Computed values

Task: estimate the HSE06 with spin-orbit coupling result for tetragonal LaOBr (lanthanum oxybromide) (P4/nmm, No. 129) (using the r²SCAN-relaxed structure).
Answer: theoretical VBM–CBM gap 5.13 eV
Experimentally, it has a band gap of 5.35 eV (powder, diffuse reflectance).

Task: estimate the MS2 result for monoclinic Pb2O3 (lead sesquioxide) (P21/c, No. 14).
Answer: theoretical VBM–CBM gap 1.25 eV

Task: estimate the PBEsol result for trigonal Nb4O15Sr5 (P-3c1, No. 165).
Answer: theoretical VBM–CBM gap 2.98 eV
Experimentally, it has a band gap of 4.04 eV (powder, diffuse reflectance onset).

Task: estimate the r2SCAN0 result for antifluorite potassium sulfide.
Answer: theoretical VBM–CBM gap 4.18 eV

Task: estimate the HSE06 result for KYbSiS4 (P21) (on the r2SCAN structure).
Answer: theoretical VBM–CBM gap 2.00 eV
Experiment gives KYbSiS4 (monoclinic) a band gap of 2.34 eV (single crystal).

Task: estimate the HSE06, corrected for spin-orbit coupling result for spinel-type potassium tetracyanomercurate.
Answer: theoretical VBM–CBM gap 7.45 eV

Q: What does HSE06 give for CdFe2O4 spinel ferrite (lattice parameters and atomic positions from r2SCAN+U)?
A: The theoretical VBM–CBM gap is 3.41 eV.
Experiment gives it a band gap of 2.3 eV.

Task: estimate the r2SCAN0 result for orthorhombic Th2S3 (thorium sesquisulfide) (Pnma, No. 62).
Answer: theoretical VBM–CBM gap 0.39 eV

Task: estimate the an optimally tuned hybrid with spin-orbit coupling result for tetragonal ClMoNa3O4 (P4/nmm, No. 129) (using the r²SCAN-relaxed structure).
Answer: theoretical VBM–CBM gap 7.36 eV

Q: What does optB86b-vdW give for Ruddlesden–Popper O7Sr3Ti2?
A: The theoretical VBM–CBM gap is 1.94 eV.
As measured, it has a band gap of 3.2 eV (layered perovskite).

Task: estimate the vdW-DF3-opt2 result for pyrochlore ytterbium titanate.
Answer: theoretical VBM–CBM gap 0.00 eV

Task: estimate the RPBE result for ferroelectric tin thiohypodiphosphate (remark: it relaxed far from the starting structure).
Answer: theoretical VBM–CBM gap 2.71 eV

Q: What does PBE0 give for MgIn2S4 (Imma) (on the r2SCAN structure)?
A: The theoretical VBM–CBM gap is 2.64 eV.

Q: What does LAK give for tetragonal In3Ru (P42/mnm, No. 136)?
A: The theoretical VBM–CBM gap is 0.63 eV.

Task: estimate the HSEsol result for xenotime YPO4 (I41/amd).
Answer: theoretical VBM–CBM gap 7.86 eV
Measurements on YPO4 (I41/amd) find an optical gap of 8.55 eV (powder, 7 K, exciton peak in VUV luminescence excitation spectrum).

Task: estimate the HSE06+D3 result for pyrochlore yttrium dititanate (Fd-3m, No. 227).
Answer: theoretical VBM–CBM gap 4.61 eV

Task: estimate the B3LYP result for monoclinic La2Ti2O7 (lanthanum dititanate) (P21, No. 4) (using the r²SCAN-relaxed structure).
Answer: theoretical VBM–CBM gap 4.77 eV
Measurements on it find a band gap of 3.8 eV (monoclinic perovskite).

Q: What does G₀W₀@r2SCAN give for cubic boron arsenide (F-43m, No. 216) (using the r²SCAN-relaxed structure)?
A: The theoretical VBM–CBM gap is 2.07 eV.
Experimentally, it has a band gap of 1.8 eV (approximate value).

Task: estimate the revTPSS result for cubic perovskite strontium germanate.
Answer: theoretical VBM–CBM gap 0.32 eV
In the lab, it shows a band gap of 2.7 eV (cubic perovskite).

Q: What does HISS give for cubic Cs2TeI6 (cesium tellurium iodide) (Fm-3m, No. 225) (at the r2SCAN+rVV10 geometry)?
A: The theoretical VBM–CBM gap is 1.88 eV.
Experimentally, it has an optical gap of 1.52 eV (optical).

Q: What does B3LYP give for scheelite-type calcium molybdate?
A: The theoretical VBM–CBM gap is 5.29 eV.
Experimentally, it has a band gap of 3.87 eV (powder, optical band gap).

Task: estimate the r2SCAN with its own U and V result for orthorhombic Ag2WO4 (silver tungstate) (Pnn2, No. 34) (using the r²SCAN-relaxed structure).
Answer: theoretical VBM–CBM gap 1.99 eV
When it is measured, the optical gap is 3.22 eV (at an unstated temperature, on a commercial sample).

Q: What does HSE06 give for marcasite-type ruthenium diphosphide (using the r²SCAN-relaxed structure)?
A: The theoretical VBM–CBM gap is 1.06 eV.
Measurements on it find a band gap of 0.8 eV (298 K, handbook value).

Q: What does PBE+D3 give for Magnéli phase O9V5 (P-1, No. 2)?
A: The theoretical VBM–CBM gap is 0.00 eV.
In the lab, O9V5 (P-1) shows a band gap of 0.2 eV.